DFT results

| Crystal | Space group | Case | Method | Remark | Result | experimental value |
|---|---|---|---|---|---|---|
| monoclinic CsI$_{2}$ | C2/m | - | DFT-LDA | - | computed band gap 1.53 eV | - |
| PdAu2In | P4/mmm | - | optB86b-vdW | - | density of states within about 0.2 eV of the Fermi level 0.429 states/eV per atom; mean Fermi velocity 6.958 10⁵ m/s | - |
| rhombohedral Zn$_{2}$Cd$_{2}$CaTe$_{5}$ | R3m | [0001] axis strained by +1.5%, remaining dimensions unchanged | RS-DDH | - | computed band gap 1.56 eV | - |
| tetragonal Ni$_{2}$HfB$_{2}$ | I4/mmm | - | r2SCAN+rVV10 | - | density of states within about 0.2 eV of the Fermi level 0.507 states/eV per atom | - |
| trigonal Mn$_{2}$CaO$_{8}$ | P-3m1 | - | mTASK | - | electron effective mass 2.26 m_e | - |
| trigonal SnTiScN | P-3m1 | - | PET-OMAD-S (machine-learned potential) | - | bulk modulus 120 GPa | - |
| orthorhombic Pd$_{2}$PtTi | Cmcm | - | SOGGA11 | - | formation energy -0.76 eV/atom | - |
| antiperovskite AlTi$_{3}$C | - | - | DFT (PBEsol) | - | volume 14.2 Å³/atom | - |
| monoclinic RuNb$_{3}$ | C2/m | - | DFT (PBEsol) | - | lattice constant a 6.398 Å; lattice constant b 6.394 Å; lattice constant c 3.193 Å; density 9.656 g/cm³; mean distance to the nearest neighbour 2.766 Å; mean distance from Ru to its 8 nearest neighbours 2.768 Å | - |
| rhombohedral TlNaI$_{2}$ | R3m | - | DFT-LDA | - | formation energy -1.13 eV/atom | - |
| cubic IrV | Pm-3m | - | PET-OMat-S (machine-learned potential) | - | volume 14.2 Å³/atom | IrV (P4/mmm): volume 14.00 Å³/atom (diffraction) |
| NaTlS | P3m1 | - | DFT (r2SCAN) | - | hole mass (harmonic mean over directions) 0.814 m_e | - |
| rhombohedral Zn$_{2}$Mg$_{2}$S$_{3}$Se | R3m | lattice fixed to that of Cd$_{2}$Zn$_{2}$S$_{3}$Se | hybrid DFT (HSE06) | - | computed band gap 2.66 eV | - |
| greenockite (CdS) | - | uniaxially strained by +1% along [1-100] | DFT (PBEsol) | - | volume 24.9 Å³/atom | unstrained CdS (P63mc): volume 25.12 Å³/atom (diffraction) |
| monoclinic BiAgKCl$_{6}$ | C2 | - | PET-MAD-S 1.6 (machine-learned potential) | - | bulk modulus 14 GPa | - |
| CrCdInF6 | P312 | - | LDA+U | - | volume 15.8 Å³/atom | - |
| C54 TiSi$_{2}$ | Fddd | +1.6% equibiaxial strain in (100) | DFT (r2SCAN) | - | electron-phonon coupling constant λ 0.325; electrons' mean free path at 300 K 10.55 nm | - |
| hexagonal Cu$_{2}$Ca$_{2}$AsSb | P-6m2 | +1.2% equibiaxial strain in (10-10) | MS-PBEl | - | volume 22.5 Å³/atom | - |
| Sc2BrCl5 | P1 | - | DFT (r2SCAN) | doubtful | electron effective mass 3.09 m_e | - |
| cubic Cr$_{4}$MnCaSe$_{8}$ | F-43m | uniaxially strained by +0.5% along [111] | DFT (PBEsol) | - | magnetic moment 1.21 μB/atom | - |
| tetragonal Pt$_{3}$V$_{5}$ | P-4m2 | - | PET-MAD-S 1.6 (machine-learned potential) | - | lowest optical phonon at the zone centre (negative if imaginary) 64.85 cm⁻¹ | - |
| monoclinic Zn$_{3}$CdSe$_{3}$Te | Cm | - | Stillinger-Weber (force field) | without LO-TO splitting | highest zone-center phonon 319 cm-1 | - |
| hexagonal LiKTe | P6$_{3}$/mmc | - | PET-OMAD-S (machine-learned potential) | without LO-TO splitting | highest zone-center phonon 337 cm-1 | - |
| cubic ZnCdK$_{2}$F$_{6}$ | Fm-3m | - | DFT (PBEsol) | - | formation energy -2.48 eV/atom | - |
| tetragonal CuCo$_{2}$Nb | P4/mmm | - | DFT-LDA | - | density of states within about 0.2 eV of the Fermi level 0.199 states/eV per atom; mean Fermi velocity 4.231 10⁵ m/s | - |
| Ba2TaVN6 | Amm2 | - | PBEsol+DMFT | - | computed band gap 0.46 eV | - |
| tetragonal ZnLiPO$_{4}$ | I-4 | - | SevenNet-l3i5+D3(BJ) (machine-learned potential) | without LO-TO splitting | highest zone-center phonon 980 cm-1 | - |
| GeS2 | Fdd2 | -0.8% uniaxial strain along [010] | PET-OMAD-S (machine-learned potential) | - | volume 27.2 Å³/atom | unstrained GeS2 (Fdd2): volume 24.82 Å³/atom (diffraction) |
| triclinic Nb$_{2}$CuS$_{6}$ | P-1 | - | vdW-DF-cx+U | - | density of states within about 0.4 eV of the Fermi level 0.336 states/eV per atom | - |
| TlCu3SeS | C2/m | - | DFT (PBEsol) | - | formation energy -0.20 eV/atom | - |
| SrSbAs | P3m1 | - | SevenNet-l3i5 (machine-learned potential) | doubtful | volume 31.2 Å³/atom | - |
| Sc2CSe | P63/mmc | - | DFT (PBEsol) | - | density of states within about 0.2 eV of the Fermi level 0.111 states/eV per atom; shear modulus (Hill average) 88.26 GPa; Young's modulus (Hill average) 214.2 GPa; elastic constant C11 233.4 GPa; elastic constant C12 67.72 GPa; elastic constant C13 67.52 GPa | - |